Calculated properties

According to HSE06 hybrid DFT, In4AlSb3P2 [Cm] (+1% (001) biaxial strain, out-of-plane dimension fixed) has a calculated band gap of 0.64 eV. At the DFT (PBEsol) level, La5Ag [P4/mmm] shows a lowest optical phonon at the zone centre (negative if imaginary) of 40.89 cm⁻¹. At the SevenNet-0 (machine-learned potential) level, Ag2Sn [Cmcm] (remark: doubtful: it relaxed to a cell whose proportions differ from the given one's by over 8%) shows a highest zone-centre vibration of the computed cell of 122.1 cm⁻¹. At the DFT-LDA level, wurtzite InSb [P63mc] (+1.5% strain applied along the [0001] axis) (remark: without LO-TO splitting) shows a top optical phonon of 180 cm⁻¹. As measured, unstrained InSb (zincblende, F-43m) has a highest zone-centre phonon of 179.6 cm⁻¹ (300 K, polarized micro-Raman). According to r2SCAN meta-GGA, RbHI2 [I4/mcm] has a lattice constant a of 8.196 Å, a lattice constant c of 9.101 Å, a density of 3.697 g/cm³, a mean distance to the nearest neighbour of 2.389 Å and a mean distance from Rb to its 8 nearest neighbours of 3.813 Å. At the optB88-vdW level, Mg2CdHg4Se7 [R3m] (remark: doubtful: it includes the strain energy of another functional's geometry) shows an energy of formation of -0.53 eV per atom. At the r2SCAN-L level, PtPd5 [P-6m2] (lattice fixed to that of PtAg5) shows a density of states within about 0.2 eV of the Fermi level of 2.725 states/eV per atom. At the DFT (PBEsol) level, NaK2OCl [P4/mbm] shows an elastic constant C33 of 59.71 GPa, an elastic constant C44 of 12.70 GPa, a Poisson's ratio (Hill average) of 0.238, a longitudinal speed of sound in a polycrystal of 4.617 km/s, a transverse speed of sound in a polycrystal of 2.706 km/s and an elastic Debye temperature of 310.6 K.